Task: estimate the hybrid DFT (HSE06) result for Sc3S2 (space group R-3m, No. 166) (+6.75% shear strain between [11-20] and [0001]).
Answer: calculated band gap Eg 0.00 eV

Task: estimate the r²SCAN+rVV10 result for YCuAg3Zn2 (space group Fmm2, No. 42).
Answer: volume 16.9 Å3/atom

Q: What does DFT (r2SCAN) give for ScIrCoAl (space group F-43m, No. 216)?
A: The calculated density is 9.522 g/cm^3, the ⟨dNN⟩ is 2.635 Å, the lattice parameter along the a axis is 6.085 Å and the mean bond length between the Sc site and its 8 nearest neighbours is 2.635 Å.

Task: estimate the TM result for LaAlB2O6 (space group R-3, No. 148).
Answer: harmonic mean of the directional hole effective masses 2.447 m0

Q: What does HISS give for NaMgCuF6 (space group P312)?
A: The largest single-site spin moment (m_max) is 1.358 Bohr magnetons.

Q: What does r²SCAN+SOC give for Sc2PdAu3 (space group P4mm, No. 99)?
A: The volume is 17.8 Å3/atom.

Q: What does PET-OMat-S (machine-learned potential) give for EuSnSeTe (space group R-3m)?
A: The volume is 31.7 Å3/atom.

Q: What does DFT (r2SCAN) give for BaNaAuF6 (space group C2)?
A: The min. optical phonon freq. at Γ (imag. as negative) is 47.81 cm⁻¹.

Q: What does DFT-PBEsol give for MgIrRhAl (space group F-43m, No. 216)?
A: The formation energy per atom is -0.73 eV atom⁻¹.

Q: What does CAM-B3LYP give for PbB2Se2S2 (space group C2) (remark: doubtful: it includes the strain energy of another functional's geometry)?
A: The enthalpy of mixing ΔH_mix from the I422 end members PbB2Se4 and PbB2S4 is 5.626 meV atom⁻¹.

Q: What does revPBE0 give for MgZnO2 (space group P4/nmm)?
A: The calculated lowest direct bandgap is 5.512 eV.
Measurements on MgZnO2 (alloy, P63mc) find a band gap of 4.5 eV (film).

Task: estimate the DFT-PBEsol result for Be2CuGaTe4 (space group I-42m).
Answer: conduction-band effective mass 0.33 m0

Q: What does PET-OMAD-S (machine-learned potential) give for AgBGeO4 (space group I-4)?
A: The K0 is 103 GPa.

Task: estimate the MACE-MPA-0 (machine-learned potential) result for Mg2Zn3S4Te (space group R3m, No. 160) (remark: without LO-TO splitting).
Answer: highest Γ-point phonon frequency 340 cm⁻¹

Task: estimate the PBEsol+SOC result for PtNi4 (space group I4/m, No. 87) (-4.5% uniaxial strain along [110]).
Answer: calculated band gap Eg 0.00 eV

Q: What does DFT (r2SCAN) give for D019 Fe3Sn (space group P63/mmc) (-1.2% biaxial strain in the (0001) plane)?
A: The lattice parameter along the a axis is 5.416 Å, the c-axis lattice parameter is 4.382 Å, the calculated density is 8.539 g/cm^3, the ⟨dNN⟩ is 2.528 Å, the minimum distance from Sn to its nearest neighbors is 2.712 Å and the longest Sn bond length in the first coordination shell is 2.775 Å.
Experiment gives unstrained Fe3Sn (hP8, P63/mmc) a = 5.46 Å.